| Formula | Symmetry | Case | Functional | Remark | Calculated Eg (direct) [eV] | experiment |
|---|---|---|---|---|---|---|
| InAlO3 | R3 | -1.5% biaxial strain in the (0001) plane, other dimensions held | GGA-PBEsol | - | 2.873 | - |
| CaSn2O3 | P4/nmm, tetragonal | - | rev-vdW-DF2 | - | 1.588 | - |
| GaAl2BN4 | Pm | at 3 GPa | HSE06@PBE | - | 4.617 | - |
| wurtzite AlSb | P63mc | +0.5% biaxial strain in the (11-20) plane | HSE | - | 1.474 | unstrained AlSb (zincblende, F-43m): smallest direct gap = 2.3 eV (0 K, at zone centre) |
| CdTeMoO6 | P-421m, tetragonal | -2.4% biaxial strain in the (001) plane | HSE06@PBE | - | 4.572 | unstrained CdTeMoO6 (tetragonal, P-421m): band gap = 3.59 eV |
| ScLuBiAlO6 | R3, rhombohedral | - | r2SCAN0 | - | 4.712 | - |
| SiGe | P3m1, trigonal | - | HSE06@PBE | - | 1.145 | - |
| InAlPSb | Pmm2 | -2% biaxial strain in the (001) plane | GW (G₀W₀@PBE) | - | 0.641 | - |
| Cs2Au2Br5F | Fmm2, orthorhombic | - | GGA-PBE | - | 1.048 | - |
| YScO3 | Pmm2, orthorhombic | - | GGA-PBE | - | 1.709 | - |
| Ru2GeSi | P21, monoclinic | +1.6% uniaxial strain along [010] | HSE06@PBE | doubtful: the step to a band edge, which was taken from another method's bands, may not hold here | 0.303 | unstrained RuSi0.5Ge0.5 (alloy, P213): band gap = 0.2 eV (electrical transport) |
| LaYAl2O6 | I-42m, tetragonal | - | HSE | - | 5.199 | - |
| La2ScAlO6 | P4/mmm, tetragonal | at 3 GPa | GGA-PBE | - | 2.803 | - |
| Sc2Y3In3O12 | R3, rhombohedral | - | GGA-PBEsol | - | 3.063 | - |
| MgZnO2 | P3m1, trigonal | - | GW (G₀W₀@LDA) | - | 3.663 | MgZnO2 (alloy, P63mc): band gap = 4.5 eV (film) |
| Sn3SSe5 | P3m1 | - | LDA (VWN) | - | 0.653 | Sn3SSe5 (alloy, P-3m1): optical gap = 1.41 eV (300 K, piezoreflectance) |
| Na2LiS3 | Amm2, orthorhombic | - | GGA-PBE | - | 1.628 | - |
| TaSbO5 | I4mm, tetragonal | - | r²SCAN | - | 2.448 | - |
| GaIn5N6 | P3m1, trigonal | +2.4% uniaxial strain along [0001] | HSE | - | 0.744 | - |
| SrLa3As3S | P-6m2, hexagonal | - | GGA-PBEsol | - | 0.954 | - |
| GeSe | - | ultrathin sheet, -1.5% biaxial strain in its plane | r²SCAN | - | 0.900 | - |
| half-Heusler TiCoSb | F-43m | -1.2% uniaxial strain along [110] | PBE0 | - | 3.182 | - |
| Li2HfO3 | C2/m, monoclinic | +1% biaxial strain in the (001) plane | GW (G₀W₀@PBEsol) | - | 6.774 | - |
| orthorhombic Sb2Se3 | Pnma | +3% biaxial strain in the (100) plane, other dimensions held | HSE06@PBE | - | 1.481 | unstrained Sb2Se3 (orthorhombic, Pnma): smallest direct gap = 1.17 eV (298 K) |
| Mo2SSe3 | P2/m | +3% shear strain between [010] and [001] | GLLB-SC | - | 1.639 | - |
| MgCdSn2O6 | R3, rhombohedral | at 9 GPa | HSE06@PBE | - | 3.527 | - |
| ZnO | F-43m, cubic | - | HSE06+SOC | - | 2.299 | band gap = 3.27 eV (zinc blende) |
| NaLi2S3 | Amm2, orthorhombic | - | HSE06@PBE | - | 2.642 | - |
| Sb2Te3 | - | sheet | DFT-LDA | - | 0.868 | - |
| NbBr4 | C2/m, monoclinic | +4.5% biaxial strain in the (100) plane | PBE0 | - | 2.433 | - |
| Cs2TaNbO6 | Fm-3m | - | GGA-PBE | - | 1.595 | - |
| HfS2 | - | ultrathin sheet, +1.5% biaxial strain in its plane | HSE06@PBE | - | 3.217 | - |